When Ba2CoB2O6 in R-3m, No. 166 (+3.6% biaxial strain in the (0001) plane) is calculated with DFT (r2SCAN), the atomic volume is 12.9 A^3/atom.
We ran DFT-PBEsol on ordered In0.625Ga0.375N in C2/m, No. 12 and found that its atomic volume is 11.4 A^3/atom.
When Fe2Rh4InGa intermetallic in P4/mmm, No. 123 is calculated with SevenNet-l3i5 (machine-learned potential), the atomic volume is 14.7 A^3/atom.
We ran MS-PBEl on titanium palladium silicide (TiPdSi) in P4/nmm, No. 129 and found that its atomic volume is 15.0 A^3/atom.
When Rh7Al intermetallic in Fm-3m, No. 225 (-2.25% biaxial strain in the (001) plane) is calculated with DFT (r2SCAN), the atomic volume is 13.4 A^3/atom.
We ran PET-MAD-S 1.6 (machine-learned potential) on ZrSnS2Se2 in Cm, No. 8 (+3% biaxial strain in the (010) plane) and found that its atomic volume is 26.6 A^3/atom.
When lead-tin yellow type I in I4/mmm, No. 139 is calculated with mBEEF, the atomic volume is 15.3 A^3/atom.
Experimentally, C2H2N6O4 (P21/c) has a volume of 11.47 Å³/atom (293 K, diffraction). We ran r2SCAN+D3(BJ) on C2H2N6O4 in P21/c, No. 14 and found that its atomic volume is 10.8 A^3/atom.
When lanthanum trihydride in P63/mmc, No. 194 is calculated with hybrid DFT (HSE06), the atomic volume is 12.2 A^3/atom.
Experimentally, Sr2CuWO6 (I4/m) has a volume of 12.32 Å³/atom (diffraction). When strontium copper tungstate in C2/m, No. 12 is calculated with DFT (r2SCAN), the atomic volume is 12.6 A^3/atom.
When yttrium zinc manganese oxide (Y2ZnMnO6) in C2/m, No. 12 (spins ferromagnetic) is calculated with DFT-PBEsol, the atomic volume is 10.9 A^3/atom.
When Ge2Si in I4/mmm, No. 139 (started as MoSi2 type) is calculated with AM05, the atomic volume is 17.1 A^3/atom.
Experiment gives unstrained C6H16O14 (P-1) a volume of 7.50 Å³/atom (295 K, diffraction). We ran r2SCAN+D3(BJ) on C6H16O14 in P-1, No. 2 (-1.5% biaxial strain in the (001) plane) and found that its atomic volume is 7.1 A^3/atom.
When lanthanum scandium aluminum oxide (La2ScAlO6) in P-6m2, No. 187 is calculated with DFT-PBEsol, the atomic volume is 17.4 A^3/atom.
We ran PET-MAD-S 1.6 (machine-learned potential) on In6PAs5 in R3 and found that its atomic volume is 27.9 A^3/atom.
We ran DFT-PBEsol on monoclinic Ba2BiTaO6 (+1.5% uniaxial strain along [001]) and found that its atomic volume is 15.6 A^3/atom.
When GaB4As3PSb in P1, No. 1 (+2% biaxial strain in the (100) plane) is calculated with DFT (r2SCAN), the atomic volume is 16.2 A^3/atom.
We ran PET-OMat-S (machine-learned potential) on Mn4Ir2Co intermetallic in R-3m, No. 166 and found that its atomic volume is 14.7 A^3/atom.
When FeAu intermetallic in R-3m, No. 166 (spins alternating (0001) planes) is calculated with DFT-PBEsol, the atomic volume is 14.6 A^3/atom.
We ran r2SCAN+rVV10 on WIr4Ag3 intermetallic in I4/mmm, No. 139 and found that its atomic volume is 15.2 A^3/atom.
When W2Mo2CrN5 in P3m1 (P3m1 order with 14% unlike pairs) is calculated with DFT-PBEsol, the atomic volume is 9.6 A^3/atom.
When magnesium chromium indium selenide (MgCrIn4Se8) in R3m, No. 160 is calculated with PET-OMat-S (machine-learned potential), the atomic volume is 26.4 A^3/atom.
When NiPdSn8 intermetallic in C222, No. 21 is calculated with DFT-PBEsol, the atomic volume is 22.9 A^3/atom.
We ran DFT-PBEsol on CoFe3Ni4 intermetallic in P4/mmm, No. 123 and found that its atomic volume is 10.7 A^3/atom.
When PbGe2Si5 in Pmm2, No. 25 (+1.2% uniaxial strain along [001]) is calculated with DFT (r2SCAN), the atomic volume is 22.9 A^3/atom.
We ran rev-vdW-DF2 on carbon disulfide in R-3c, No. 167 and found that its atomic volume is 25.6 A^3/atom.
We ran DFT-PBEsol on uranium palladium arsenide (UPdAs2) in P4/nmm, No. 129 and found that its atomic volume is 18.1 A^3/atom.
When Cr5Co intermetallic in Cmmm, No. 65 is calculated with MEAM (force field), the atomic volume is 11.6 A^3/atom.
We ran DFT (r2SCAN) on V9Nb2 intermetallic in C2/m, No. 12 (at 6 GPa) and found that its atomic volume is 13.8 A^3/atom.
Experimentally, SiSe2 (Ibam) has a volume of 28.25 Å³/atom (diffraction). We ran hybrid DFT (HSE06) on silicon diselenide in C2, No. 5 and found that its atomic volume is 33.0 A^3/atom.
When La4As2SbBi in P2/m, No. 10 (+1.2% uniaxial strain along [100]) is calculated with DFT-PBEsol, the atomic volume is 31.4 A^3/atom.
Measurements on C26H10F4S4 (P21/c) at ambient pressure find a volume of 11.46 Å³/atom (113 K, diffraction). When C26H10F4S4 in P21/c (at 1 GPa) is calculated with r2SCAN+D3(BJ), the atomic volume is 10.6 A^3/atom.